Computed values

rhombohedral BaNbSb2 in R-3m, #166
functional: PBEsol
C13: 53.18 GPa
C33: 105.2 GPa
C44: 53.44 GPa
Voigt-Reuss-Hill Poisson ratio ν_VRH: 0.297
vL (polycrystal): 3.828 km/s
S-wave velocity of the polycrystalline material: 2.057 km/s

Au3Ni4In2 in C2/m, -1% biaxial strain in the (001) plane
functional: r2SCAN+SOC
density of states N(E) averaged over approximately EF ± 0.2 eV: 0.459 states/eV per atom

tetragonal Ag2ZnSiTe4 in I-42m, #121
functional: BLYP
remark: doubtful: it includes the strain energy of another functional's geometry
E_form: -0.13 eV atom⁻¹

double perovskite LiLa2RuO6, +2.4% (001) biaxial strain
functional: TM
maximum local spin moment: 1.930 μ_B
median optical transition energy: 5.977 eV
measured: unstrained LiLa2RuO6 (P21/c): ordered moment = 2.2 μB (for Ru, give or take 0.2, by neutron diffraction)

rhombohedral Fe3Co2Al3 in R3m, #160, pressurized to 12 GPa
functional: PBEsol
volume: 10.6 A^3/atom

tetragonal CrPt9Ag2 in P4/mmm, #123, in the ferromagnetic phase
functional: HSE03
theoretical bandgap energy: 0.00 eV

tetragonal Zn2SiSe4 in I-42d, #122
functional: SevenNet-0 (machine-learned potential)
lowest ω_opt(Γ) (< 0 if imaginary): 45.34 cm^-1

monoclinic NaAgMnTe2 in Cm, #8
functional: HSE06
maximum local spin moment: 4.464 μ_B

orthorhombic SrNi2Ga2 in Fddd, #70
functional: PBEsol
E_form: -0.41 eV atom⁻¹

rhombohedral CaRuPb2O6 in R-3, #148, R-3 ordering, 57% unlike pairs
functional: HISS
remark: doubtful: the run may have ended in a false, metastable or unconverged electronic or spin state
theoretical bandgap energy: 0.00 eV

hexagonal NaNbSe2 in P-6m2, #187
functional: r2SCAN
volume: 20.6 A^3/atom
measured: NaNbSe2 (P63/mmc): volume = 20.10 Å³/atom (diffraction)

AuIn2 in Fm-3m, +0.75% uniaxial strain along [111]
functional: SCAN+rVV10
volume: 22.5 A^3/atom
measured: unstrained AuIn2 (Fm-3m): volume = 22.91 Å³/atom (diffraction)